First-principles data

[r²SCAN] Al₄Ba [No. 139]: atomic volume = 24 A^3/atom
[GGA-PBEsol] Hf3Zr3SiC2N3 [Cm]: atomic volume = 13 A^3/atom
[GGA-PBEsol] HfN₂V [No. 187]: atomic volume = 10 A^3/atom
[GFN1-xTB (tight binding)] SiSn [R-3m]: atomic volume = 26 A^3/atom
[GGA-PBE] Al₈As₃P₂Sb₃ [No. 156], +1.2% axial strain in the [0001] direction: atomic volume = 25 A^3/atom
[GGA-PBEsol] Mn₂S₃Zn [No. 12], Immm-ordered (remark: not the ground state): atomic volume = 16 A^3/atom
[LDA] Co₂Mn₃Ni [No. 164]: atomic volume = 11 A^3/atom
[GGA-PBEsol] titanium dioxide (anatase), at p = 4 GPa: atomic volume = 11 A^3/atom; vs measured: TiO2 (I41/amd) at ambient pressure: volume = 11.36 Å³/atom (diffraction)
[PET-MAD-S 1.6 (machine-learned potential)] Al₂B₃InN₆ [No. 8]: atomic volume = 9 A^3/atom
[SevenNet-0 (machine-learned potential)] ZrNbMn [Imma], +1.6% uniaxial strain along [001] (remark: doubtful: it relaxed to a cell whose proportions differ from the given one's by over 8%): atomic volume = 17 A^3/atom
[GGA-PBE] cubic perovskite lithium tantalate: atomic volume = 12 A^3/atom; vs measured: LiTaO3 (R3c): volume = 10.57 Å³/atom (293 K, diffraction)
[PET-OMat-S (machine-learned potential)] GeSn7 [P-43m], +1.6% uniaxial strain along [110]: atomic volume = 35 A^3/atom
[SevenNet-l3i5+D3(BJ) (machine-learned potential)] HfSiO4 [F-43m]: atomic volume = 23 A^3/atom; vs measured: HfSiO4 (I41/amd): volume = 10.73 Å³/atom (diffraction)
[SevenNet-0 (machine-learned potential)] AlCuPtRh [No. 216], at p = 6 GPa: atomic volume = 14 A^3/atom
[MACE-MPA-0 (machine-learned potential)] rutile tin dioxide [No. 136], biaxial ε_∥ = +2%, (001) plane: atomic volume = 13 A^3/atom; vs measured: unstrained SnO2 (P42/mnm): volume = 11.97 Å³/atom (diffraction)
[GGA-PBE] NbO₄Ti [No. 65]: atomic volume = 11 A^3/atom
[GGA-PBE] β-RuTa: atomic volume = 16 A^3/atom; vs measured: volume = 16.19 Å³/atom (diffraction)
[PET-OMat-S (machine-learned potential)] Nb₃O₈W [No. 47]: atomic volume = 12 A^3/atom
[PET-OMat-S (machine-learned potential)] In3GaPAs3 [Pmm2]: atomic volume = 27 A^3/atom
[PET-OMat-S (machine-learned potential)] CdMnTe₂ [No. 160] (remark: not the ground state): atomic volume = 34 A^3/atom
[MACE-MPA-0 (machine-learned potential)] CdZn3 [Pmm2], -0.8% uniaxial strain along [010]: atomic volume = 17 A^3/atom
[GGA-PBE] GeN₈SiSn₂Zn₄ [No. 1], biaxial ε_∥ = -2%, (001) plane: atomic volume = 12 A^3/atom
[PET-OMat-S (machine-learned potential)] Tl2LiInCl6 [P-3m1], -2% uniaxial strain along [0001]: atomic volume = 28 A^3/atom
[GGA-PBEsol] hcp yttrium: atomic volume = 31 A^3/atom; vs measured: volume = 33.79 Å³/atom (diffraction)